Calculated properties

PBE+D3(BJ) run on tetragonal GeS2 [I-42d] finished: C33 = 50.18 GPa, C44 = 32.25 GPa
GGA-PBEsol run on InGa5Sc2N8 (indium gallium scandium nitride) [P-42m] finished: C33 = 228.7 GPa, C44 = 90.96 GPa, Poisson's ratio (Voigt–Reuss–Hill average) = 0.322, polycrystalline longitudinal elastic wave velocity v_l = 6.822 km/s, shear sound speed (polycrystalline) = 3.493 km/s, Debye temperature from elastic wave velocities = 501.5 K
GGA-PBE run on SnZnSe2 (tin zinc selenide) [R-3m] finished: C33 = 92.54 GPa, C44 = 27.02 GPa, Poisson's ratio (Voigt–Reuss–Hill average) = 0.322, polycrystalline longitudinal elastic wave velocity v_l = 3.870 km/s, shear sound speed (polycrystalline) = 1.982 km/s, Debye temperature from elastic wave velocities = 229.7 K
LDA run on GaAlSb2 (gallium aluminum antimonide) [R3m] finished: C33 = 112.2 GPa, C44 = 29.48 GPa, Poisson's ratio (Voigt–Reuss–Hill average) = 0.253, empirically predicted hardness H_V = 5.017 GPa, polycrystalline longitudinal elastic wave velocity v_l = 4.470 km/s, shear sound speed (polycrystalline) = 2.571 km/s; vs measured: Al0.5Ga0.5Sb (alloy, F-43m): Knoop hardness 335 kgf/mm² (polycrystal)
LDA run on lonsdaleite (C) [P63/mmc] finished: C33 = 1384 GPa, C44 = 481.9 GPa, Poisson's ratio (Voigt–Reuss–Hill average) = 0.072, empirically predicted hardness H_V = 83.81 GPa, polycrystalline longitudinal elastic wave velocity v_l = 18.28 km/s, shear sound speed (polycrystalline) = 12.41 km/s; vs measured: C (diamond, Fd-3m): Poisson's ratio 0.07 (CVD), microindentation hardness 10060 kgf/mm², or 98.655 GPa, longitudinal speed of sound 18200 m/s (natural diamond), transverse speed of sound 12300 m/s
PBE+D3(BJ) run on AsI3 [P-31m] finished: C33 = 19.43 GPa, C44 = 2.78 GPa, Poisson's ratio (Voigt–Reuss–Hill average) = 0.267, polycrystalline longitudinal elastic wave velocity v_l = 2.080 km/s, shear sound speed (polycrystalline) = 1.173 km/s, Debye temperature from elastic wave velocities = 117.0 K
GGA-PBEsol run on W2MoN3 (tungsten molybdenum nitride) [P-6m2] finished: C33 = 730.2 GPa, C44 = 110.8 GPa, direction-averaged Drude plasma frequency = 7.154 eV, unscreened plasma energy in the basal plane = 7.149 eV, unscreened plasma frequency along c = 7.163 eV, (ρλ)_avg over directions = 6.095 10⁻¹⁶ Ω m²
GFN1-xTB (tight binding) run on GeSi7 [I-42m] finished: C33 = 125.6 GPa, C44 = 55.26 GPa, Poisson's ratio (Voigt–Reuss–Hill average) = 0.268, empirically predicted hardness H_V = 6.793 GPa, polycrystalline longitudinal elastic wave velocity v_l = 7.519 km/s, shear sound speed (polycrystalline) = 4.236 km/s
LDA run on CdZn2Te3 (cadmium zinc telluride) [P3m1] finished: C33 = 93.81 GPa, C44 = 18.58 GPa, Poisson's ratio (Voigt–Reuss–Hill average) = 0.316, polycrystalline longitudinal elastic wave velocity v_l = 3.669 km/s, shear sound speed (polycrystalline) = 1.903 km/s, Debye temperature from elastic wave velocities = 205.7 K
GGA-PBE run on wurtzite AlP [P63mc] finished: C33 = 168.9 GPa, C44 = 37.68 GPa, Poisson's ratio (Voigt–Reuss–Hill average) = 0.266, empirically predicted hardness H_V = 6.900 GPa, polycrystalline longitudinal elastic wave velocity v_l = 7.883 km/s, shear sound speed (polycrystalline) = 4.452 km/s; vs measured: AlP (zincblende, F-43m): Knoop hardness 500 kgf/mm² (300 K)
r²SCAN run on chalcopyrite MgSnAs2 finished: C33 = 74.04 GPa, C44 = 35.39 GPa, Poisson's ratio (Voigt–Reuss–Hill average) = 0.297, polycrystalline longitudinal elastic wave velocity v_l = 4.459 km/s, shear sound speed (polycrystalline) = 2.394 km/s, Debye temperature from elastic wave velocities = 263.3 K
r²SCAN run on 2H-Au finished: C33 = 194.0 GPa, C44 = 19.65 GPa, Poisson's ratio (Voigt–Reuss–Hill average) = 0.426, polycrystalline longitudinal elastic wave velocity v_l = 3.136 km/s, shear sound speed (polycrystalline) = 1.124 km/s, Debye temperature from elastic wave velocities = 146.0 K; vs measured: Au (fcc, Fm-3m): Poisson's ratio 0.42 (as drawn), transverse speed of sound 1190 m/s, or 1.19 km/s, Debye temperature 165 K; Au (phase not stated): longitudinal speed of sound 3.24 km/s (bulk (plate) velocity)
GGA-PBE run on GaAl3O6 (gallium aluminum oxide) [R-3] finished: C33 = 313.3 GPa, C44 = 79.32 GPa, Poisson's ratio (Voigt–Reuss–Hill average) = 0.245, polycrystalline longitudinal elastic wave velocity v_l = 8.787 km/s, shear sound speed (polycrystalline) = 5.105 km/s, Debye temperature from elastic wave velocities = 793.7 K
r2SCAN+rVV10 run on CuAu-ordered GaAlN2 finished: C33 = 293.7 GPa, C44 = 175.3 GPa, Poisson's ratio (Voigt–Reuss–Hill average) = 0.255, empirically predicted hardness H_V = 18.24 GPa, polycrystalline longitudinal elastic wave velocity v_l = 8.771 km/s, shear sound speed (polycrystalline) = 5.029 km/s
GGA-PBEsol run on ZrTaNbVC4 [R3m] finished: C33 = 526.2 GPa, C44 = 232.7 GPa
GGA-PBEsol run on rutile TiO2 finished: C33 = 497.2 GPa, C44 = 119.1 GPa, Poisson's ratio (Voigt–Reuss–Hill average) = 0.291; vs measured: C33 479 GPa (rutile, single crystal), C44 124.43 GPa (rutile, single crystal, 298 K), Poisson's ratio 0.278 (rutile)
optB88-vdW run on WNbS2Se2 [P3m1] finished: C33 = 52.22 GPa, C44 = 8.37 GPa, Poisson's ratio (Voigt–Reuss–Hill average) = 0.274
GGA-PBE run on trigonal Se [P3121] (remark: doubtful: it relaxed to a cell whose proportions differ from the given one's by over 8%) finished: C33 = 84.28 GPa, C44 = 30.77 GPa, Poisson's ratio (Voigt–Reuss–Hill average) = 0.240, polycrystalline longitudinal elastic wave velocity v_l = 3.015 km/s, shear sound speed (polycrystalline) = 1.763 km/s, Debye temperature from elastic wave velocities = 195.6 K; vs measured: C33 83.6 GPa (at room temperature, on a single crystal), C44 14.9 GPa (hexagonal, single crystal, 300 K), Poisson's ratio 0.27 (trigonal, isotropic value calculated from elastic data), longitudinal speed of sound 3350 m/s (293 K), Debye temperature 151.7 K (hexagonal, calorimetric, low-temperature limit, below 4 K); Se (amorphous): transverse speed of sound 0.96 km/s (290 K)
GGA-PBE run on rutile WO2 finished: C33 = 505.6 GPa, C44 = 151.7 GPa, Poisson's ratio (Voigt–Reuss–Hill average) = 0.277
GGA-PBE run on rhombohedral BaTiO3 finished: C33 = 196.9 GPa, C44 = 31.60 GPa, Poisson's ratio (Voigt–Reuss–Hill average) = 0.310, polycrystalline longitudinal elastic wave velocity v_l = 5.113 km/s, shear sound speed (polycrystalline) = 2.681 km/s, Debye temperature from elastic wave velocities = 374.6 K; vs measured: BaTiO3 (P4mm): Poisson's ratio 0.3 (ceramic, poled, 5.55 g/cm3), longitudinal speed of sound 5.65 km/s (density 5.5 g/cm3), transverse speed of sound 3160 m/s (298 K, poled ceramic, constant D)
revPBE run on 6H-SiC [P63mc], started as P63mc finished: C33 = 532.2 GPa, C44 = 163.9 GPa; vs measured: C33 564 GPa (6H, 70 to 300 K), C44 169 GPa (6H, single crystal)
r²SCAN run on InGa2P3 (indium gallium phosphide) [P63mc] finished: C33 = 178.9 GPa, C44 = 37.91 GPa, Poisson's ratio (Voigt–Reuss–Hill average) = 0.253, empirically predicted hardness H_V = 7.006 GPa, polycrystalline longitudinal elastic wave velocity v_l = 5.676 km/s, shear sound speed (polycrystalline) = 3.263 km/s
LDA run on wurtzite ZnTe finished: C33 = 95.20 GPa, C44 = 17.11 GPa
LDA run on wurtzite ZnS finished: C33 = 165.0 GPa, C44 = 30.60 GPa, Poisson's ratio (Voigt–Reuss–Hill average) = 0.314, polycrystalline longitudinal elastic wave velocity v_l = 5.598 km/s, shear sound speed (polycrystalline) = 2.914 km/s, Debye temperature from elastic wave velocities = 365.7 K; vs measured: C33 138 GPa (single crystal, ultrasonic), C44 28.6 GPa, Poisson's ratio 0.31 (single crystal); ZnS (F-43m): transverse speed of sound 2.78 km/s (from the shear modulus and density); ZnS (phase not stated): Debye temperature 315 K; ZnS (sphalerite, F-43m): longitudinal speed of sound 5.36 km/s